Simulation summary

hybrid DFT (HSE06) run on MgZr3N4 (I4/mmm) finished: V/N = 12 Å^3/atom
DFT (PBEsol) run on tetragonal calcium selenate (No. 141) finished: n_avg (long-wavelength limit, mean over directions) = 1.747, linear birefringence (e-ray index minus o-ray index) = 0.108
optB88-vdW run on CaSnSe2 (P4/mmm) (remark: doubtful) finished: alloy formation enthalpy from the Fm-3m parent compounds SnSe and CaSe = 3.388 meV/atom
MACE-MPA-0 (machine-learned potential) run on ZrHfTiO (Immm) finished: arithmetic mean of the Voigt and Reuss shear moduli = 46.31 GPa, Young's modulus (Voigt–Reuss–Hill average) = 124.1 GPa, maximum zone-centre vibrational frequency of the computational cell = 392.7 cm⁻¹, alloy formation enthalpy from the Cmmm parent compounds ZrTi2O and ZrHf2O = 1.393 meV/atom, Poisson's ratio νH in the Hill approximation = 0.340, polycrystalline P-wave velocity = 4.731 km s⁻¹
hybrid DFT (HSE06) run on trigonal Cd2HgZn3Te6 (No. 156) finished: calculated Eg = 1.2 eV
r²SCAN+D3(BJ) run on InS (P-6m2) finished: ρ_calc = 4.620 g/cm3, average nearest-neighbor distance = 2.521 Å, unit cell dimension a = 3.872 Å, c-axis lattice parameter = 16.27 Å, ⟨d⟩ from the S site to its 3 NNs = 2.521 Å [expt.: InS (orthorhombic, Pnnm): density = 5.2 g/cm³ (298 K)]
DFT (r2SCAN) run on orthorhombic Ba2BiInS5 (No. 36) finished: V/N = 28 Å^3/atom [expt.: volume = 27.36 Å³/atom (293 K, diffraction)]
DFT (PBEsol) run on tetragonal CaCuGaAl2 (No. 107) finished: V/N = 18 Å^3/atom
SG4 run on rhombohedral GaAl5N5Sb (No. 146) finished: V/N = 13 Å^3/atom
optB86b-vdW run on rhombohedral PtNi (No. 166), -1% biaxial strain in the (11-20) plane finished: magnetization M = 0.5 μ_B/atom [expt.: unstrained PtNi (disordered, Fm-3m): saturation moment per atom = 0.25 μB (disordered, vibrating sample magnetometer)]
DFT (PBEsol) run on TaMoN (P4/nmm) finished: unit cell dimension a = 3.068 Å, c-axis lattice parameter = 7.754 Å, ρ_calc = 13.24 g/cm3, average nearest-neighbor distance = 2.170 Å [expt.: a = 3.081, c = 7.8 Å (diffraction)]
PBEsol+U run on tetragonal CuMn2InS4 (No. 121) finished: magnetization M = 0.0 μ_B/atom
hybrid DFT (HSE06) run on Sr2Cr3As2O2 (I-4m2), -1% biaxial strain in the (001) plane finished: N(E) within ~0.2 eV of EF = 0.259 states/eV per atom, spin polarization near EF = 29.73 %, maximum local spin moment = 3.639 Bohr magnetons, E_strain = 1.978 meV/atom, average in-plane normal stress (+ tensile, − compressive) = -1.825 GPa [expt.: unstrained Sr2Cr3As2O2 (I4/mmm): ordered moment = 3.1 μB (for Cr, 4 K, neutron powder diffraction)]
DFT (PBEsol) run on cubic KNa2Bi (No. 225) finished: formation energy from the elements = -0.4 eV per atom
DFT (PBEsol) run on CaLaAuCu (F-43m) finished: elastic tensor component C44 = 26.52 GPa, Poisson's ratio νH in the Hill approximation = 0.327, polycrystalline P-wave velocity = 3.483 km s⁻¹, S-wave velocity of the polycrystalline material = 1.766 km s⁻¹, Debye temperature from elastic constants = 206.1 K
SCAN+rVV10 run on Sc2N (R-3m) finished: formation energy from the elements = -1.5 eV per atom
hybrid DFT (HSE06) run on cubic V6AlSb (No. 200) (remark: doubtful: it includes the strain energy of another functional's geometry) finished: formation energy from the elements = -0.2 eV per atom
DFT (r2SCAN) run on LaCu5 (F-43m) finished: N(E) within ~0.2 eV of EF = 0.490 states/eV per atom, intraband plasma frequency ωp (isotropic average) = 3.688 eV, direction-averaged ρλ = 17.67 10⁻¹⁶ Ω m²
DFT (r2SCAN) run on InGaSb2O8 (P-1) finished: mean separation ⟨d⟩ between indium and its 6 closest neighbors = 2.140 Å
DFT (PBEsol) run on orthorhombic ZrNb3C4 (No. 47) finished: Debye temperature from elastic constants = 760.0 K
hybrid DFT (HSE06) run on monoclinic Ta2Se3 (No. 11), +1.2% biaxial strain in the (100) plane finished: calculated Eg = 0.0 eV
PET-MAD-S 1.6+D3(BJ) (machine-learned potential) run on triclinic Al2Te2BrI (No. 1) finished: V/N = 35 Å^3/atom
MS-PBEl run on trigonal HfVSi2C4 (No. 156) finished: V/N = 12 Å^3/atom
LDA (VWN) run on NaSbF6 (R-3), on the lattice of NaBiF6 finished: calculated smallest direct gap = 5.151 eV